{"formula": "BiKSTe", "sg": "No. 160", "case": "neutral bismuth antisite on the sulfur site (BiS), 28 atoms/cell", "xc": "GGA-PBEsol", "computed widest gap near the Fermi level [eV]": 0.819, "computed gap between filled and empty levels [eV]": 0.000}
{"formula": "Ba2WO5", "sg": "Pnma", "case": "Pt substituting for W, 1 in 4", "xc": "DSH", "computed widest gap near the Fermi level [eV]": 1.823, "computed gap between filled and empty levels [eV]": 0.888, "net spin moment of the cell [μB]": 2, "largest spin moment on one atom [μB]": 0.644, "experiment": "undoped Ba2WO5 (Pnma): band gap = 3.9 eV (powder, UV-vis diffuse reflectance)"}
{"formula": "AsHRb₂", "sg": "No. 63", "case": "strontium at the rubidium position (SrRb), substituted fraction x = 1/16", "xc": "HSE", "remark": "doubtful", "computed widest gap near the Fermi level [eV]": 1.093, "net spin moment of the cell [μB]": 1}
{"formula": "ordered CdSe₀.₆₂₅Te₀.₃₇₅", "sg": "No. 6", "case": "phosphorus at the selenium position (PSe) (site 1 of 5), substituted fraction x = 1/10", "xc": "r²SCAN", "computed widest gap near the Fermi level [eV]": 0.823, "computed gap between filled and empty levels [eV]": 0.000}
{"formula": "ordered MgS₀.₂₅Te₀.₇₅", "sg": "No. 25", "xc": "HISS", "computed widest gap near the Fermi level [eV]": 2.962, "computed gap between filled and empty levels [eV]": 2.962}
{"formula": "Ge₄NiPt₃Ti₄", "sg": "No. 160", "xc": "GGA-PBEsol", "computed widest gap near the Fermi level [eV]": 0.835, "computed gap between filled and empty levels [eV]": 0.835}
{"formula": "Al₅As₅GaP", "sg": "No. 146", "xc": "HSE", "computed widest gap near the Fermi level [eV]": 2.262, "computed gap between filled and empty levels [eV]": 2.262}
{"formula": "ordered Cd₀.₅Zn₀.₅I₂", "sg": "No. 115", "case": "bromine at the iodine position (BrI) (next to 2 Cd), substituted fraction x = 1/16", "xc": "HSE06+D3(BJ)", "computed widest gap near the Fermi level [eV]": 3.245, "computed gap between filled and empty levels [eV]": 3.245}